Crystal & Symmetry & Case & Theory & Remark & Result & measured \\
\hline
Ba1 Nb1 O6 Sr1 Zr1 & No. 216 & - & LAK & - & density of states within about 0.2 eV of the Fermi level 0.246 states/eV per atom & - \\
C2 Ca1 In2 & No. 10 & on the lattice of CaGa2C2 & DFT (PBEsol) & - & density of states within about 0.2 eV of the Fermi level 0.310 states/eV per atom & - \\
As1 Ca1 Fe2 P1 & No. 107 & -3% uniaxial strain along [100] & LAK & - & density of states within about 0.2 eV of the Fermi level 0.464 states/eV per atom; energy relative to the unstrained cell 10.36 meV/atom; uniaxial stress, positive in tension -6.140 GPa & - \\
B2 NiAl & No. 221 & - & revTPSS & - & density of states within about 0.2 eV of the Fermi level 0.412 states/eV per atom; mean Fermi velocity 7.364 10⁵ m/s; shear modulus (Hill average) 80.99 GPa; Young's modulus (Hill average) 210.5 GPa; elastic constant C11 224.9 GPa; elastic constant C12 150.3 GPa & shear modulus = 71.5 GPa (polycrystal, 295 K), Young's modulus = 206 GPa (B2), C11 = 211.5 GPa (B2), C12 = 137 GPa \\
Sn4GeSi3 & Pm & - & PBE+SOC & - & density of states within about 0.2 eV of the Fermi level 0.075 states/eV per atom & - \\
Li2 Se2 V1 & No. 42 & -1% biaxial strain in the (001) plane & DFT (PBEsol) & - & density of states within about 0.2 eV of the Fermi level 0.532 states/eV per atom; spin polarisation near the Fermi level 89.59 %; largest spin moment on one atom 2.402 μB; energy relative to the unstrained cell 0.986 meV/atom; mean in-plane stress, positive in tension -0.696 GPa & - \\
As1 Ta1 & No. 186 & - & DFT (PBEsol) & - & density of states within about 0.2 eV of the Fermi level 1.143 states/eV per atom; mean Fermi velocity 3.983 10⁵ m/s & - \\
N4 Nb1 Ta2 Ti1 & No. 10 & - & WC & - & density of states within about 0.2 eV of the Fermi level 0.442 states/eV per atom & - \\
Bi-IV & - & +5.4% shear strain between [010] and [100] & TPSS & doubtful: the k-mesh, or the interpolation on it, may be too coarse & density of states within about 0.2 eV of the Fermi level 0.548 states/eV per atom & - \\
Au1 Ge2 Sb1 Te5 & No. 156 & +1% biaxial strain in the (0001) plane & DFT-LDA & - & density of states within about 0.2 eV of the Fermi level 0.675 states/eV per atom & - \\
Se4 Te2 W3 & No. 156 & - & optB88-vdW & - & density of states within about 0.2 eV of the Fermi level 0.385 states/eV per atom & - \\
MgCu2-type CaAl$_{2}$ & - & - & rSCAN & - & density of states within about 0.2 eV of the Fermi level 0.408 states/eV per atom & - \\
B2 ZrRh & - & - & revTPSS & - & density of states within about 0.2 eV of the Fermi level 0.931 states/eV per atom; mean Fermi velocity 5.617 10⁵ m/s & - \\
L12 Pt$_{3}$Zn & - & - & revPBE & - & density of states within about 0.2 eV of the Fermi level 0.956 states/eV per atom; mean Fermi velocity 3.875 10⁵ m/s & - \\
Ba1 Cr1 Sb2 & No. 139 & -2.25% uniaxial strain along [001], other dimensions held & DFT (PBEsol) & - & density of states within about 0.2 eV of the Fermi level 0.751 states/eV per atom; largest spin moment on one atom 2.963 μB; energy relative to the unstrained cell 3.022 meV/atom; uniaxial stress, positive in tension -1.487 GPa & - \\
K2PbClF6 & Fm-3m & at 2 GPa & DFT-LDA & - & density of states within about 0.2 eV of the Fermi level 0.740 states/eV per atom & - \\